* Ga3Sc5N7P (space group P3m1): r²SCAN (remark: doubtful: the gap is so narrow that the bands may be crossed or inverted) computed Eg (direct) 0.167 eV
* Bi₄As₂Se₃ (space group P3̄m1, No. 164), uniaxial strain ∥ [11̄00]: -0.75%: HSE06+D3 computed Eg (direct) 0.753 eV, strain energy Es 0.535 meV/atom, applied uniaxial stress (σ > 0 for tension) -0.636 GPa
* K₂Li₄SbAs (space group Pmm2, No. 25), +1.5% (001) biaxial strain: PBEsol+D3(BJ) computed Eg (direct) 1.000 eV
* Ru2As3P (space group Pm), +2.4% biaxial strain in the (001) plane, other dimensions held: GGA-PBEsol computed Eg (direct) 0.723 eV
* C₁₂H₁₀Cl₂HgN₂O₄ (space group P1̄, No. 2), (001) biaxial strain, ε∥ = -4.5%, ε⊥ = 0: r2SCANh computed Eg (direct) 3.331 eV
* CSe2 (space group P42/mnm): r2SCAN+D3(BJ) computed Eg (direct) 2.625 eV
* NbVO5 (space group P4/nmm): TPSS computed Eg (direct) 1.798 eV
* Ga₅Al₃Se₅S₃ (space group P3m1, No. 156): HSE06+D3(BJ) computed Eg (direct) 2.319 eV
* Ba₂LaNbO₆ (space group C2/m, No. 12), uniaxial strain ∥ [010]: -3%: B1WC computed Eg (direct) 4.632 eV
* LaAgSbF (space group P4/nmm), -1% uniaxial strain along [001]: HSEsol (remark: doubtful: the gap is so narrow that the bands may be crossed or inverted) computed Eg (direct) 0.201 eV
* LuOI (space group P4/nmm, No. 129): r2SCAN+D3(BJ) computed Eg (direct) 4.069 eV
* MgCdZn2Se4 (space group I-42m): HSE computed Eg (direct) 2.368 eV, hole effective mass (harmonic mean over directions) 0.351 m_0
* Ga₅P₃As₂ (space group C2, No. 5), +3.38% shear deformation between [010] and [001]: GLLB-SC computed Eg (direct) 1.857 eV [expt.: GaP0.6As0.4 (alloy, F-43m): smallest direct gap = 2.16 eV (polycrystal, 1e+17 carriers per cm³, 300 K, electroreflectance)]
* Bi₂O₂S (space group Pnnm, No. 58), (100) biaxial strain, ε∥ = +1.5%, ε⊥ = 0: r2SCANh computed Eg (direct) 2.123 eV
* Zn5In2S8 (space group I-4m2), +1.6% uniaxial strain along [110]: HSE computed Eg (direct) 2.619 eV, hole effective mass (harmonic mean over directions) 0.608 m_0, strain energy Es 0.212 meV/atom, applied uniaxial stress (σ > 0 for tension) 0.764 GPa [expt.: unstrained Zn5In2S8 (P3m1): band gap = 2.88 eV (powder, diffuse reflectance)]
* trigonal K₂GeF₆, -1.2% (0001) biaxial strain: vdW-DF-cx computed Eg (direct) 5.675 eV
* Li2BeSn (space group F-43m): HSE (remark: doubtful) computed Eg (direct) 1.232 eV
* C8H8I4 (space group P21/c), +2% uniaxial strain along [010]: LDA computed Eg (direct) 2.469 eV
* NaCdF₃ (space group R3c, No. 161): HSE computed Eg (direct) 5.513 eV
* AuSbO₂ (space group R3̄m, No. 166): HSE computed Eg (direct) 2.474 eV, hole effective mass (harmonic mean over directions) 1.249 m_0
* HCl3 (space group P21/m): ωB97X computed Eg (direct) 8.847 eV, median energy of optical transitions 17.52 eV
* Ga₂Te₅ (space group Cmc2₁, No. 36), [100] axis strained by +1.6%, remaining dimensions unchanged: r2SCANh computed Eg (direct) 1.378 eV [expt.: Ga2Te5 (I4/m): smallest direct gap = 1.36 eV (film, optical absorption corrected for scattering)]
* C₈H₁₀P₂ (space group P2₁/c, No. 14): rMS-RPBEl computed Eg (direct) 3.801 eV
* AlGa₄NP₄ (space group R3m, No. 160), -1.5% (0001) biaxial strain: HISS computed Eg (direct) 1.314 eV